With DFT (r2SCAN), we obtain for AlGaN2 in R3m ((0001)-plane biaxial strain: -1.6%) an average volume per atom of 10.6 Å³/atom. With DFT (LDA), we obtain for Pd4Se5Te3 in P3m1 an average volume per atom of 20.5 Å³/atom. With r²SCAN+rVV10, we obtain for AgS2Y in P-421m an average volume per atom of 21.6 Å³/atom. With DFT (r2SCAN), we obtain for F4GaK in P4/mmm (remark: doubtful: two programs disagree under PBEsol) an average volume per atom of 15.1 Å³/atom. Experimentally, F4GaK (Pnma) has a volume of 14.56 Å³/atom (diffraction). Calculations on Y2SiS in P4/mmm with TM yield an average volume per atom of 22.6 Å³/atom. Calculations on Na2P2Th in P-3m1 (+1.5% uniaxial deformation along [0001]) with DFT (r2SCAN) yield an average volume per atom of 24.8 Å³/atom. Calculations on As4LaPd4Sr in Cmmm with DFT (r2SCAN) yield an average volume per atom of 19.7 Å³/atom. Calculations on GaIn3Mg2O8 in R-3m with DFT (r2SCAN) yield an average volume per atom of 12.2 Å³/atom. Calculations on BiO4Rb2Sb in C2 (-3% uniaxial deformation along [100]) with DFT-PBEsol yield an average volume per atom of 20.6 Å³/atom. With PET-MAD-S 1.6 (machine-learned potential), we obtain for ScCu3Ga2O6 in P-3m1 an average volume per atom of 11.5 Å³/atom. With DFT (r2SCAN), we obtain for ScGa2AlN4 in P-42m an average volume per atom of 11.9 Å³/atom. With vdW-DF2, we obtain for AgInS2 in R-3m an average volume per atom of 23.1 Å³/atom. Experiment gives it a volume of 19.76 Å³/atom (diffraction). Calculations on Al3As6Ga2In in P3m1 with DFT (LDA) yield an average volume per atom of 23.1 Å³/atom. Calculations on LaN2TaTe in P4mm with DFT-PBEsol yield an average volume per atom of 20.3 Å³/atom. Calculations on B2Ba2CdO6 in C2/m (+1% uniaxial deformation along [010]) with r²SCAN+rVV10 yield an average volume per atom of 13.4 Å³/atom. With WC, we obtain for In5As4Sb in I-4 an average volume per atom of 29.9 Å³/atom. With DFT (r2SCAN), we obtain for BiCuOSe in P4/nmm ((001)-plane biaxial strain: +1.5%) an average volume per atom of 17.5 Å³/atom. Calculations on chalcopyrite MgSiAs2 in I-42d with hybrid DFT (HSE06) yield an average volume per atom of 23.4 Å³/atom. With DFT (r2SCAN), we obtain for AlGa3Sb4 in P-4m2 an average volume per atom of 29.0 Å³/atom. With rev-vdW-DF2, we obtain for PtRh3 in Pm-3m an average volume per atom of 14.3 Å³/atom. Calculations on As2CaLi2 in P-3m1 with MACE-MPA-0 (machine-learned potential) yield an average volume per atom of 21.2 Å³/atom. Calculations on AlPd in P213 with SevenNet-l3i5 (machine-learned potential) yield an average volume per atom of 14.8 Å³/atom. Calculations on Heusler HfPd2Sn ((001)-plane biaxial strain: -0.8%) with DFT (LDA) yield an average volume per atom of 16.9 Å³/atom. With hybrid DFT (HSE06), we obtain for AuBaIrNi in R3m an average volume per atom of 23.0 Å³/atom.